DFT results

## tetragonal BaFe2As2 (I4/mmm)
GGA-PBEsol results
volume per atom: 19 A^3/atom
measured: volume 20.43 Å³/atom (293 K, diffraction)

## ordered W0.25Mo0.75Se0.5Te1.5 (P3m1, No. 156), Fe substituting for W, 1 in every 4 substituted
r²SCAN+rVV10 results
remark: doubtful: the moment doesn't fit the electron count, so bands are partly filled on this k-mesh
net μ_spin per cell: 2.222 Bohr magnetons
highest spin moment of any atom: 2.957 Bohr magnetons